Compound; Symmetry; System; Theory; Remark; Result; expt.
Pt3Au2Cu; C2/m; (100) surface, 4.3 Å film; EAM (force field); -; E_surf 1.92 J m⁻²; -
(11-20)-oriented AgClLi3P surface; R3m, no. 160; d_slab = 10.6 Å; HSE06@PBE; -; calculated min. direct gap 2.375 eV; -
AlGaO3; R32, no. 155; cerium on the aluminum site (CeAl), 1/8 substitution; PBEsol; -; "M_tot per cell 0.926 μB; largest on-site spin moment 0.781 μB"; -
(110)-oriented CsCl-type AgSc surface; -; d_slab = 7.2 Å; PBEsol; -; electron work function 3.61 eV; -
NaNbO2; P6_3/mmc, no. 194; -; PBE0@PBE; -; calculated E_gap 2.82 eV; -
ordered Si2.5Ge1.5C; Cm, no. 8; aluminum on the silicon site (AlSi) (site 3 of 5), 1/15 substitution; GFN1-xTB (tight binding); -; density of states N(E) averaged over approximately E_F ± 0.4 eV 0.133 states/eV per atom; -
(101)-oriented lithium magnesium nitride surface; P4_2/mmc, no. 131; d_slab = 11.5 Å; HSE06@PBE; -; calculated min. direct gap 2.240 eV; bulk LiMgN (alloy, Fm-3m): band gap = 3.3 eV
HfZrTiN3; P3m1; neutral Zr vacancy, 24-atom cell, from the pure elements; WC; doubtful: it includes the strain energy of another functional's geometry; ΔE_f 3.17 eV; -
(110)-oriented Ag2Li3 surface; P4/mmm, no. 123; d_slab = 6.7 Å; r2SCAN; doubtful: it includes the strain energy of another functional's geometry; E_surf 0.67 J m⁻²; -
2H-tungsten ditelluride; -; sheet, layer number N = 1; rVV10; -; energy of cleavage 0.46 J m⁻²; -
Sn2SSe; Pmn21; (100) surface, 6.2 Å film; HSE06; -; calculated min. direct gap 1.343 eV; -
Mo4S3Se2Te3; Cm, no. 8; -; PBE+D3(BJ); -; enthalpy of formation -0.64 eV/atom; -
(101)-oriented Mg2Ni surface; I4/mcm, no. 140; d_slab = 4.0 Å; LDA; -; E_surf 1.18 J m⁻²; -
C5Hf2NbTa2; Cm, no. 8; lead on the tantalum site (PbTa) (site 2 of 2), 1/6 substitution; r2SCAN+SOC; -; density of states N(E) averaged over approximately E_F ± 0.4 eV 0.252 states/eV per atom; -
(11-20)-oriented Pb2S2SeSn surface; P3m1, no. 156; d_slab = 8.5 Å; PBE; -; electron affinity 3.34 eV; -
(010)-oriented lanthanum yttrium oxide surface; P2_1/m, no. 11; d_slab = 5.6 Å; vdW-DF-C09; -; E_surf 1.56 J m⁻²; -
TiZrO4; P-421m; -; rigid-ion Morse (force field); -; volume per atom 11.6 Å^3/atom; -
CaGa3Ge3H3Sr2; R3, no. 146; -; PBEsol; -; "longitudinal wave velocity of the polycrystalline aggregate 4.720 km/s; polycrystalline shear wave velocity 2.933 km/s; Debye characteristic temperature from elastic data 367.1 K"; -
epsilon-FeSi; P213; (001) surface, 4.4 Å film; r2SCAN; doubtful; electron work function 4.69 eV; -
iridium disulfide; Pnma, no. 62; phosphorus on the sulfur site (PS) (site 4 of 4), 1/32 substitution; PBEsol; -; "length of lattice vector a 19.64 Å; b 3.583 Å; c lattice constant 5.603 Å; average bond length at the dopant site (3 nearest neighbors) 2.338 Å; relative change in volume per atom -0.222 %"; -
C4NbTi3; Pm-3m, no. 221; -; MACE-MPA-0 (machine-learned potential); -; bulk modulus 284 GPa; -
(10-10)-oriented GaTi2 surface; P6_3/mmc, no. 194; d_slab = 7.8 Å; vdW-DF-C09; doubtful: it includes the strain energy of another functional's geometry; E_surf 2.56 J m⁻²; -
Ge4Mg3O12Zn; C2, no. 5; -; MACE-MPA-0 (machine-learned potential); -; "polycrystalline shear wave velocity 3.679 km/s; Debye characteristic temperature from elastic data 541.8 K"; -
GaAl2PAs2; I-4m2; (100) surface, 6.0 Å film; PBE; -; electron affinity 4.97 eV; -
(100)-oriented NiPdSi2 surface; P2_1, no. 4; d_slab = 9.0 Å; PBE; doubtful: it includes the strain energy of another functional's geometry; E_surf 0.71 J m⁻²; -
VFeCoGe; F-43m; Cr substituting for V, 1 in 8; PBE; -; "length of lattice vector a 5.741 Å; average bond length at the dopant site (8 nearest neighbors) 2.507 Å; relative change in volume per atom -0.252 %"; -
Co2SiGe; P4/mmm; -; PET-OMat-S (machine-learned potential); -; volume per atom 11.7 Å^3/atom; -
ordered Si0.5Sn0.5; P3m1, no. 156; arsenic on the tin site (AsSn) (next to 3 Si and 1 Sn), 1/12 substitution; LDA; -; density of states N(E) averaged over approximately E_F ± 0.4 eV 0.265 states/eV per atom; -
M'-YTaO4; P2/c; neutral H interstitial, 24-atom cell; PBE; -; M_tot per cell 1 μB; -
(100)-oriented GePdPtSi surface; Pmn2_1, no. 31; d_slab = 5.4 Å; PBE; -; "mean nearest-neighbor separation 2.428 Å; slab thickness between the outermost nuclei 3.579 Å; shortest nearest-neighbor distance 2.377 Å"; -
ZnCdO2; -; (110) film, about 9 Å thick ({100} on the underlying cubic axes); PBE; doubtful; density of states N(E) averaged over approximately E_F ± 0.2 eV 0.045 states/eV per atom; -
niobium phosphide; P-6m2, no. 187; neutral phosphorus self-interstitial (P_i), periodic cell with 36 atoms; PBEsol; -; greatest distance moved by any host atom 0.279 Å; -